{"compound": "ordered InSe0.5S0.5", "space_group": "R3m, no. 160", "system": "sheet, 4-layer-thick film", "method": "PBE+D3", "remark": "doubtful", "EA [eV]": 5.38}
{"compound": "ordered In0.5Ga0.5N(11-20) surface", "space_group": "P3m1, no. 156", "system": "6.7 Å thin film", "method": "PBEsol", "EA [eV]": 4.62}
{"compound": "indium gallium arsenide (In2GaAs3)", "space_group": "P3m1, no. 156", "system": "(11-20)-oriented surface, 4.3 Å thin film", "method": "LDA", "EA [eV]": 3.86}
{"compound": "In2CS(11-20) surface", "space_group": "P3m1, no. 156", "system": "7.6 Å thin film", "method": "rSCAN", "EA [eV]": 4.40}
{"compound": "MgSiO3 (magnesium metasilicate)", "system": "(001) film, with a thickness of about 7 Å", "method": "WC", "EA [eV]": 3.41}
{"compound": "GaIn3TeSe3", "space_group": "Cm, no. 8", "system": "sheet, 1 ML", "method": "PBE+D3(BJ)", "remark": "doubtful", "EA [eV]": 4.42}
{"compound": "orthorhombic magnesium germanium nitride(0 1 0) surface", "space_group": "Pna21, no. 33", "system": "10.0 Å thin film", "method": "LDA", "EA [eV]": 3.80}
{"compound": "Mg3Zn2CdO6", "space_group": "P31m", "system": "(10-10) surface, 14.9 Å film", "method": "PBE+D3", "EA [eV]": 4.30}
{"compound": "ordered Sn0.5Ge0.5(1 1 0) surface", "space_group": "F-43m, no. 216", "system": "11.0 Å thick hydrogen-passivated film", "method": "r²SCAN", "EA [eV]": 4.05}
{"compound": "AlGaPSb(11-20) surface", "space_group": "R3m, no. 160", "system": "4.1 Å thin film", "method": "PBE", "EA [eV]": 3.53}
{"compound": "wurtzite ZnS", "space_group": "P63mc", "system": "(11-20) surface, 7.7 Å film", "expt.": "ZnS (phase not stated): electron affinity = 3.9 eV (300 K)", "method": "PW91+U", "EA [eV]": 3.57}
{"compound": "3C-SiC", "space_group": "F-43m", "system": "(110) surface, 10.8 Å film, hydrogen-capped", "method": "PBE", "EA [eV]": 3.26}
{"compound": "LiNbO3-type lithium tantalate(11-20) surface", "system": "5.2 Å thin film", "method": "PBE0@PBE", "EA [eV]": 1.59}
{"compound": "3R-gallium selenide", "system": "sheet, 3-layer-thick film", "expt.": "GaSe (phase not stated): electron affinity = 3.35 eV", "method": "LDA", "remark": "doubtful", "EA [eV]": 4.16}
{"compound": "InSe (indium monoselenide)", "space_group": "Pnnm, no. 58", "system": "(0 0 1)-oriented surface, 4.1 Å thin film", "expt.": "InSe (layered, R3m): electron affinity = 4.45 eV (few layers)", "method": "PBEsol", "EA [eV]": 4.21}
{"compound": "GeAsSe", "space_group": "Pnna, no. 52", "system": "sheet, 2-layer-thick film", "method": "PBEsol+D3(BJ)", "EA [eV]": 3.66}